crystal, symmetry, system, functional, remark, result, measured
mercury zinc oxide HgZnO2, R-3m, electrons, HSE06+SOC, -, thermoelectric power (TEP) at 600 K with doping of 1e+18 per cubic centimetre -547 μV K⁻¹; thermoelectric power (TEP) at 600 K with doping of 1e+19 per cubic centimetre -356 μV K⁻¹; thermoelectric power (TEP) at 600 K with doping of 1e+20 per cubic centimetre -209 μV K⁻¹; thermoelectric power (TEP) at 600 K with doping of 1e+21 per cubic centimetre -87 μV K⁻¹, -
Cd2SnGeAs4, I-4, -, HSE06+SOC, -, intrinsic Seebeck coefficient at 300 K with DOS scattering -646 μV K⁻¹; intrinsic Seebeck coefficient at 600 K with DOS scattering -308 μV K⁻¹; intrinsic Seebeck coefficient at 900 K with DOS scattering -195 μV K⁻¹, -
SnSi2O6, C2/c, temperature: 300 K, r²SCAN, -, lattice contribution to the thermal conductivity along a within one grain of size 100 nm 5.9 W/m·K; grain-interior phonon thermal conductivity parallel to b at 100 nm grain size 6.0 W/m·K; intragrain lattice thermal conductivity along c for a grain size of 100 nm 11 W/m·K, -
cesium rubidium tungsten sulfide CsRbWS4, P21/m, -, r²SCAN+rVV10, -, average second-order on-site IFC of Cs atoms 26 N/m; average second-order on-site IFC of Rb atoms 34 N/m; average second-order on-site IFC of W atoms 566 N/m; average second-order on-site IFC of S atoms 149 N/m, -
K2(HF)4(HF2)F, P21/c, -, r²SCAN, -, lattice vibrational free energy at 50 K 123 meV per atom; lattice vibrational free energy at 100 K 120 meV per atom; lattice vibrational free energy at 200 K 107 meV per atom; lattice vibrational free energy at 298 K 86 meV per atom; lattice vibrational free energy at 600 K -7 meV per atom; lattice vibrational free energy at 1000 K -178 meV per atom, -
barium lanthanum silver sulfide BaLaAgS3, Cmcm, electrons, r²SCAN+SOC, -, thermoelectric power (TEP) at 900 K with doping of 1e+18 per cubic centimetre -619 μV K⁻¹; thermoelectric power (TEP) at 900 K with doping of 1e+19 per cubic centimetre -422 μV K⁻¹; thermoelectric power (TEP) at 900 K with doping of 1e+20 per cubic centimetre -230 μV K⁻¹; thermoelectric power (TEP) at 900 K with doping of 1e+21 per cubic centimetre -75 μV K⁻¹, -
trigonal lanthanum(III) fluoride, -, electrons, r²SCAN+SOC, "The electrons are so heavy that they may hop rather than move in bands, which the calculation assumes", thermoelectric power (TEP) at 300 K with doping of 1e+18 per cubic centimetre -827 μV K⁻¹; thermoelectric power (TEP) at 300 K with doping of 1e+19 per cubic centimetre -629 μV K⁻¹; thermoelectric power (TEP) at 300 K with doping of 1e+20 per cubic centimetre -430 μV K⁻¹; thermoelectric power (TEP) at 300 K with doping of 1e+21 per cubic centimetre -230 μV K⁻¹, -
NaNd2IrO6, P21/c, -, r²SCAN, -, atomic volume 12.9 Å³/atom, volume = 12.90 Å³/atom (diffraction)
gadolinium indium oxide Gd3InO6, R-3, -, r²SCAN, -, Gd RMS displacement per axis at 298 K 0.066 angstrom; In RMS displacement per axis at 298 K 0.066 angstrom; O RMS displacement per axis at 298 K 0.081 angstrom, -
indium gallium tungsten oxide InGaWO6, P-31c, -, r²SCAN, -, root-mean-square displacement of oxygen along the c axis at 298 K 0.077 angstrom; square root of the mean-square displacement (MSD) of O along an axis normal to c at 298 K 0.073 angstrom, -
CuMg5O6, C2/m, at 600 K, r²SCAN, -, force from third-order IFCs as % of that from second-order IFCs at classical thermal displacements 20; percentage contribution of four-phonon processes to the scattering of heat-carrying phonons 13, -
strontium yttrium rhodium oxide Sr3YRhO6, R-3c, electrons, HSE06+SOC, -, thermoelectric power (TEP) at 300 K with doping of 1e+18 per cubic centimetre -750 μV K⁻¹; thermoelectric power (TEP) at 300 K with doping of 1e+19 per cubic centimetre -552 μV K⁻¹; thermoelectric power (TEP) at 300 K with doping of 1e+20 per cubic centimetre -354 μV K⁻¹; thermoelectric power (TEP) at 300 K with doping of 1e+21 per cubic centimetre -163 μV K⁻¹, -